Computed values

FePd [#12] | EAM (force field) (remark: without LO-TO splitting) | top zone-centre optical mode 251 cm-1
ordered InP0.25As0.75 [#25] | MACE-MPA-0 (machine-learned potential) | E_f -0.2 eV atom⁻¹
AlNO4 [#82] | PBEsol | density 2.664 g/cm^3 | mean nearest-neighbour distance 1.441 angstrom | lattice parameter a 4.531 angstrom | lattice constant c 6.375 angstrom | minimum nearest-neighbour distance for Al 1.784 angstrom
Cr6AgGe4 [R-3m] | PBE | net magnetization 0.0 Bohr magnetons per atom
MoNbS2Se2 [#156], biaxially strained by -1.2% in the (0001) plane | PBE+D3(BJ) | lattice parameter a 3.247 angstrom | lattice constant c 12.36 angstrom | density 6.048 g/cm^3 | mean nearest-neighbour distance 2.467 angstrom | smallest first-neighbour distance of selenium 2.531 angstrom | d_max from Se to its first coordination shell 2.577 angstrom
ordered Ta0.25Nb0.75As0.5P0.5 [#25], under uniaxial strain of +2.4% in the [001] direction, other dimensions fixed | optB88-vdW | mean density of states in a window of roughly ±0.2 eV centred on EF 0.183 states/eV per atom
1T-hafnium diselenide | GW (G0W0 from LDA) | theoretical bandgap 0.7 eV; vs experimental value: band gap = 1.31 eV (20 K, transmittance and thermoreflectance)
Ga4Al4As7Sb [Pm], -3% uniaxial strain along [001] | PET-OMAD-S (machine-learned potential) | energy relative to the unstrained structure 7.346 meV/atom | σ (uniaxial, tension positive) -3.324 GPa
cobalt [#227] | LDA | frequency of the lowest Γ-point optical mode (negative values denote imaginary frequencies) 67.81 cm-1
ordered In2.5Al0.5N2P [#8], under uniaxial strain of +2.4% in the [100] direction | PBE | energy relative to the unstrained structure 3.559 meV/atom | σ (uniaxial, tension positive) 2.722 GPa
HgCuAgI4 [#16] | PET-MAD-S 1.6 (machine-learned potential) | V/N 36 Å^3/atom
Cu5W [#182], at a pressure of 6 GPa | WC | V/N 12 Å^3/atom
AlSc5N6 [#12] | PBEsol (remark: doubtful: the gap is so narrow that the bands may be crossed or inverted) | theoretical direct band gap 0.322 eV
MoLiN2 [#160] | PBE | theoretical bandgap 0.0 eV
FeMo [#67], under uniaxial strain of -1% in the [100] direction | PBEsol | net magnetization 1.1 Bohr magnetons per atom
Co5Ru [#12] | LDA (VWN) | net magnetization 1.1 Bohr magnetons per atom
AlCuNi3 [#198] | PBE | largest single-site spin moment (m_max) 0.000 Bohr magnetons
PdNi3 [Fm-3m], at 6 GPa | PBE | mean density of states in a window of roughly ±0.2 eV centred on EF 1.497 states/eV per atom | average electron speed at the Fermi level 2.515 10⁵ m/s | spin polarization around the Fermi energy -61.42 % | largest single-site spin moment (m_max) 0.637 Bohr magnetons
alpha-quartz silica [#154], biaxially strained by -4.5% in the (0001) plane | non-SCC DFTB (tight binding) | energy relative to the unstrained structure 13.27 meV/atom | mean biaxial stress (tension positive) -4.234 GPa
ordered Hf0.5Zr0.5Sn2S6, 2D sheet, εxx = +4%, other strain components zero, x ∥ shortest lattice vector | PBE | conduction-band effective mass 0.73 m₀
1T-SnSSe, under uniaxial strain of +3.6% in the [11-20] direction | PET-MAD-S 1.6+D3(BJ) (machine-learned potential) | V/N 25 Å^3/atom
Ir3PdGeSi3 [#6] | PBE (remark: doubtful: it includes the strain energy of another functional's geometry) | E_f -0.6 eV atom⁻¹
ordered Sn0.125Si0.375Ge0.5 [#25], biaxially strained by -3% in the (001) plane | GFN1-xTB (tight binding) | energy relative to the unstrained structure 14.55 meV/atom | mean biaxial stress (tension positive) -3.293 GPa
InLi [#227] | r2SCAN | mean density of states in a window of roughly ±0.2 eV centred on EF 0.174 states/eV per atom | average electron speed at the Fermi level 5.464 10⁵ m/s
Ga2InSc3N6 [#156] | PBEsol (remark: doubtful: two programs disagree under PBEsol) | double refraction (ne − no) -0.050
ordered AlP0.75As0.25 [#6], biaxially strained by -1.5% in the (100) plane | PBEsol | d_max from Al to its first coordination shell 2.438 angstrom | strain perpendicular to the (100) plane 1.092 %
Pb6S5Se [Amm2], at 1 GPa | PBEsol | V/N 25 Å^3/atom
NbFeO3 [#63] | PBE+U | E_f -2.2 eV atom⁻¹
PbMgLi2 [#225] | PBEsol | frequency of the lowest Γ-point optical mode (negative values denote imaginary frequencies) 132.1 cm-1
CoCl2 [P-3m1] | rev-vdW-DF2 | density 3.631 g/cm^3 | mean nearest-neighbour distance 2.413 angstrom | lattice parameter a 3.475 angstrom | lattice constant c 5.676 angstrom | average distance from the Cl site to its 3 nearest neighbors 2.413 angstrom; vs experimental value: CoCl2 (R-3m): density = 3.356 g/cm³ (given as specific gravity)
BiInSb2Te6 [R3m], at 1 GPa | r2SCAN | DOS at EF 0.015 states/eV per atom
NbTaCN [#156], under uniaxial strain of -2.4% in the [0001] direction | r2SCAN | avg. transverse strain εT 0.397 %